Calculated properties

Task: estimate the r2SCAN+D3(BJ) result for tetradymite-type Sb2SeTe2 (R-3m) (-0.8% biaxial strain in the (0001) plane).
Answer: theoretical band gap 0.23 eV
Experiment gives unstrained Sb2SeTe2 (R-3m) a band gap of 0.34 eV (296 K, optical transmission).

Q: What does PBE+D3(BJ) give for moly disulfide (MoS<sub>2</sub>) (R-3m)?
A: The volume is 16.8 Å³/atom.
As measured, MoS2 (R3m) has a volume of 17.73 Å³/atom (diffraction).

Q: What does PET-OMat-S+D3(BJ) (machine-learned potential) give for CdZnO<sub>2</sub> (P3m1) (uniaxial strain ε = +2% along [0001])?
A: The energy relative to the unstrained cell is 2.295 meV/atom and the uniaxial stress, positive in tension is 2.588 GPa.

Q: What does rSCAN give for a sheet of indium(II) selenide (InSe) (uniaxial strain of +1% parallel to the shortest primitive vector)?
A: The electron affinity is 3.68 eV.

Q: What does DFT-r2SCAN give for Hf<sub>2</sub>ZrTiO<sub>8</sub> (Pmm2) (at 3 GPa)?
A: The longest distance from Ti to its first shell of neighbours is 1.965 Å and the change in volume is -1.647 %.

Task: estimate the DFT-r2SCAN result for lithium manganese arsenate (LiMnAsO<sub>4</sub>) (Pnma) (remark: not the ground state).
Answer: magnetic moment 0.71 μB/atom

Q: What does MACE-MPA-0 (machine-learned potential) give for ZrO2 (Pnma)?
A: The volume is 15.3 Å³/atom.
As measured, ZrO2 (P21/c) has a volume of 11.73 Å³/atom (298 K, diffraction).

Q: What does DFT-PBEsol give for cubic SrRuO3 (Pm-3m) (remark: not the ground state)?
A: The magnetic moment is 0.31 μB/atom.
In the lab, SrRuO3 (orthorhombic) shows a saturation moment per atom of 0.28 μB (low temperature).

Q: What does DFT-PBE give for Pb<sub>2</sub>GeSn (P3m1)?
A: The volume is 36.7 Å³/atom.

Q: What does DFT-PBE give for MgLiSn (F-43m)?
A: The density is 3.751 g/cm³, the mean distance to the nearest neighbour is 2.783 Å, the lattice constant a is 6.427 Å and the mean distance from the Li site to its 8 nearest neighbours is 2.783 Å.

Q: What does DFT-HSE06 give for a sheet of PbSnO<sub>2</sub> (+2% in-plane uniaxial strain perpendicular to the shortest lattice vector, other dimensions fixed)?
A: The theoretical smallest direct gap is 3.286 eV.

Task: estimate the DFT-PBEsol result for YGaAl4N6 (Cm) (+4.5% biaxial strain in the (100) plane, other dimensions held).
Answer: hole mass (harmonic mean over directions) 1.579 m_e, energy relative to the unstrained cell 53.86 meV/atom and mean in-plane stress, positive in tension 15.11 GPa

Task: estimate the WC result for zinc-blende CdTe (F-43m) (+2.4% uniaxial strain along [001]).
Answer: theoretical band gap 0.59 eV
When unstrained CdTe (F-43m) is measured, the band gap is 1.5 eV (bulk).

Q: What does DFT-PBEsol give for manganese disulphide (MnS<sub>2</sub>) (Fd-3m) (uniaxial strain ε = +1.5% along [111])?
A: The lattice constant a is 9.380 Å, the density is 3.833 g/cm³, the mean distance to the nearest neighbour is 2.304 Å, the shortest distance from Mn to its first shell of neighbours is 2.301 Å, the longest distance from Mn to its first shell of neighbours is 2.310 Å and the mean transverse strain is -0.431 %.
Experiment gives unstrained MnS2 (Pa-3) a density of 3.46 g/cm³.

Task: estimate the DFT-PBE result for LaYTaNbO<sub>8</sub> (P2) (+1.5% biaxial strain parallel to (001)).
Answer: theoretical smallest direct gap 3.758 eV

Q: What does DFT-PBEsol give for HfNbVWO8 (Pmmm)?
A: The density is 7.716 g/cm³, the mean distance to the nearest neighbour is 1.986 Å, the lattice constant a is 2.985 Å, the lattice constant b is 6.750 Å, the lattice constant c is 6.774 Å and the mean distance from the W site to its 6 nearest neighbours is 1.970 Å.